Calculated properties

r²SCAN predicts that eta-Mn₃N₂ has a formation enthalpy of -0.58 eV atom⁻¹. In experiments on it, the formation enthalpy is -204.2 kJ/mol (tetragonal).
r2SCAN+rVV10 predicts that BaS2 in C2/c has a bulk modulus B0 of 40 GPa.
the study of a defect (r2SCAN+rVV10, against HSE06's band edges, with one trapped carrier's self-interaction removed) predicts that substitutional F on the O site in W₂Ta₂O₁₁ in R3̄m, rhombohedral has a defect formation energy E_f (EF at midgap, most favorable chemical potentials) of -0.43 eV and a mid-gap defect formation energy minimised over sites and allowed chemical potentials of -0.57 eV.
r²SCAN predicts that Zr3TaSe8 in R-3m (remark: the magnetic order is undecided) has a total magnetic moment per atom of 0.00 Bohr magnetons per atom.
r2SCAN+rVV10 gives alpha-Al2O3 in R-3c a mean atomic volume of 8.5 A^3/atom. In experiments on Al2O3 (R-3c), the volume is 8.50 Å³/atom (diffraction).
an optimally tuned hybrid with spin-orbit coupling gives hexagonal perovskite Nb₄Ba₅O₁₅ a calculated Eg of 4.62 eV. Experimentally, it has a band gap of 3.59 eV (powder, UV-vis diffuse reflectance).
r2SCAN, with faces that a learned potential relaxed and DFT didn't gives LaBaO in P4/nmm, tetragonal a formation energy of a 5 nm nanoparticle from MLIP-relaxed slabs (no DFT relaxation) of -1.861 eV atom⁻¹.
r2SCAN+rVV10 gives SnSiO₃ in P2/c, monoclinic (remark: with most of the surface rearranged) a flatness of the Wulff construction of 1.09 and a relative area of the most exposed facet family in the Wulff construction of 27 %.
r²SCAN predicts that fluorite-type NbH₂ has a density of 6.71 g cm⁻³, a formation energy ΔEcp relative to the most competing phases of -31 meV/atom, an atomization energy per atom of 3.97 eV atom⁻¹ and a D(EF) of 0.31 per eV per atom. Measurements on it find a cohesive energy of 4.13 eV per atom.
r²SCAN predicts that the Cu₃Pd₂La₃ (101̄0) surface in P6̄2m, hexagonal has an E_vac − EF of 2.91 eV.
r²SCAN gives Rh₇Sb in Fm3̄m, cubic a bulk modulus B0 of 253 GPa.
the study of a defect (r2SCAN, against HSE06's band edges) gives an interstitial Ni atom in BiY₃O₆ in R3̄, rhombohedral a defect formation energy E_f (EF at midgap, most favorable chemical potentials) of 2.39 eV and a ΔEf of the interstitial (EF at mid-gap, μ of the pure element) of 2.26 eV.
r²SCAN predicts that the Ti₃Zr₄Pb₈SiO₂₄ (100) surface in I4mm, tetragonal has a surface formation energy of 0.85 J/m^2.
r²SCAN predicts that IrNiCa in Imma, orthorhombic has a mean atomic volume of 16.4 A^3/atom.
r²SCAN gives the GaCuTi₂ (212) surface in P4/mmm, tetragonal an E_vac − EF of 4.02 eV.
HSE06 predicts that ScKSe₂ in R3̄m, rhombohedral has a calculated Eg of 2.33 eV.
r2SCAN+rVV10 predicts that the SrCs₄Br₆ (101̄1) surface in R3̄c, rhombohedral has a surface formation energy of 0.26 J/m^2.
the study of adsorption in HSE06+D4 (starting from r2SCAN's structures) predicts that the Ru₂SrB₂ (111) surface in Fddd, orthorhombic has an E_ads(H) from HSE06+D4 of -1.032 eV.
G0W0 with spin-orbit coupling gives In₂TeSe in P3̄m1, trigonal a calculated Eg of 1.08 eV.
r²SCAN gives the AlRbO₂ (110) surface in I4̄2d, tetragonal a surface formation energy of 1.28 J/m^2.
G0W0@r2SCAN predicts that Ca₃SbBO₃ in P6₃/mmc, hexagonal has a calculated smallest vertical QP gap minus fundamental QP gap (G₀W₀ without e–h interaction) of 0.22 eV.
r2SCAN+rVV10 predicts that Hg₂CuBSe₄ in I4̄2m, tetragonal has a formation enthalpy of -0.16 eV atom⁻¹.
r2SCAN+rVV10 predicts that Ga₄Ag₈Sr in I4/mmm, tetragonal has a rigidity modulus of 22 GPa and an elastic modulus (E) of 62 GPa.
r2SCAN+rVV10 gives In₂AsP in P4̄m2, tetragonal a density of 5.20 g cm⁻³, a formation energy ΔEcp relative to the most competing phases of 5 meV/atom and an atomization energy per atom of 3.33 eV atom⁻¹.
r²SCAN gives W₇VTa₂₄ in Fmmm, orthorhombic (remark: the magnetic order is undecided) a maximum local moment m_max of 1.31 Bohr magnetons, a saturation magnetization of 0.03 T, a magnitude of the spin polarisation of the Fermi-level density of states of 4 % and a ferromagnetic stabilization energy relative to the lowest competing magnetic order of 3 meV per magnetic atom.
r2SCAN+rVV10 gives a neutral Hg vacancy in MgHgSe2 in I-42d a net magnetic moment of the vacancy supercell relative to the pristine supercell of 0.00 Bohr magnetons.
r²SCAN predicts that InAu₂Th₂ in P4/mbm, tetragonal has a mean atomic volume of 25.7 A^3/atom.
GGA-PBEsol gives Sn7WO16 in Immm a rigidity modulus of 85 GPa and an elastic modulus (E) of 221 GPa.
r²SCAN gives MgCd4O5 in P3m1 a total magnetic moment per atom of 0.00 Bohr magnetons per atom.
r²SCAN gives Au₅Pd₃ in Cmmm, orthorhombic a bulk modulus B0 of 165 GPa.
r²SCAN predicts that Ni₁₆Ti₆Si₇ in Fm3̄m, cubic has a density of 6.94 g cm⁻³, a formation energy ΔEcp relative to the most competing phases of -72 meV/atom, an atomization energy per atom of 5.39 eV atom⁻¹ and a D(EF) of 0.58 per eV per atom.
r²SCAN gives NbSi₃₁ in Cm, monoclinic a formation enthalpy of 0.11 eV atom⁻¹.